{"formula": "Ba2TaO4", "sg": "I4/mmm", "case": "at 6 GPa", "xc": "HSE06", "V/N [Å3/atom]": 15}
{"formula": "LiY2O3H", "sg": "Immm", "xc": "MACE-MPA-0 (machine-learned potential)", "V/N [Å3/atom]": 11}
{"formula": "TiZrSeTe3", "sg": "P3m1", "xc": "rVV10", "V/N [Å3/atom]": 29}
{"formula": "Ta5Pd2", "sg": "I4/mmm", "xc": "PBEsol", "V/N [Å3/atom]": 17}
{"formula": "SnCd2Hg2Se5", "sg": "I-4m2", "xc": "r2SCAN", "V/N [Å3/atom]": 31}
{"formula": "InGa3P3Sb", "sg": "P3m1", "case": "at 3 GPa", "xc": "r2SCAN", "V/N [Å3/atom]": 23}
{"formula": "2H-silver", "xc": "SCAN+rVV10", "V/N [Å3/atom]": 17, "experimental value": "volume 17.81 Å³/atom (diffraction)"}
{"formula": "LiScS2", "sg": "P-3m1", "xc": "SCAN", "V/N [Å3/atom]": 18}
{"formula": "rubidium hydrosulfide", "sg": "Cmcm", "case": "+1% isotropic strain within the (001) plane", "xc": "r2SCAN+D3(BJ)", "V/N [Å3/atom]": 25}
{"formula": "BeAlB", "sg": "F-43m", "xc": "HISS", "V/N [Å3/atom]": 10}
{"formula": "Ti8Mo2NiPd", "sg": "I4/mmm", "xc": "PET-OMat-S (machine-learned potential)", "V/N [Å3/atom]": 16}
{"formula": "AgSc2AsSe2", "sg": "I-4m2", "case": "+3% strain applied along the [100] axis", "xc": "optB88-vdW", "V/N [Å3/atom]": 28}
{"formula": "aluminum antimonide", "sg": "P4_2/mnm", "xc": "r2SCAN", "V/N [Å3/atom]": 31, "experimental value": "AlSb (F-43m): volume 28.86 Å³/atom (diffraction)"}
{"formula": "Cu2ZnGeTe4", "sg": "I-4", "xc": "HSE06", "V/N [Å3/atom]": 28}
{"formula": "K3ScCl6", "sg": "R-3", "case": "+2.4% strain applied along the [0001] axis", "xc": "HSE06", "V/N [Å3/atom]": 32}
{"formula": "Sn2TeSe4S2", "sg": "C2", "xc": "PET-OMat-S+D3(BJ) (machine-learned potential)", "V/N [Å3/atom]": 25}
{"formula": "CaIrSn", "sg": "P4/nmm", "xc": "PET-OMat-S (machine-learned potential)", "V/N [Å3/atom]": 24}
{"formula": "Cs3RbCu2P2", "sg": "Pm", "xc": "PBEsol", "V/N [Å3/atom]": 31}
{"formula": "CaLaLuZn", "sg": "I4/mmm", "xc": "PET-OMat-S (machine-learned potential)", "V/N [Å3/atom]": 31}
{"formula": "GaAl2As3", "sg": "Imm2", "case": "at p = 2 GPa", "xc": "PBEsol", "V/N [Å3/atom]": 22}
{"formula": "TiMoGe2", "sg": "Imm2", "xc": "r2SCAN+D3(BJ)-ATM", "V/N [Å3/atom]": 15}
{"formula": "In3AlSbAs3", "sg": "Amm2", "xc": "HSE06", "V/N [Å3/atom]": 29}
{"formula": "Ba5Mg", "sg": "P-62m", "xc": "mBEEF", "V/N [Å3/atom]": 56}
{"formula": "Sc4As3Se", "sg": "Cmmm", "xc": "r2SCAN", "V/N [Å3/atom]": 20}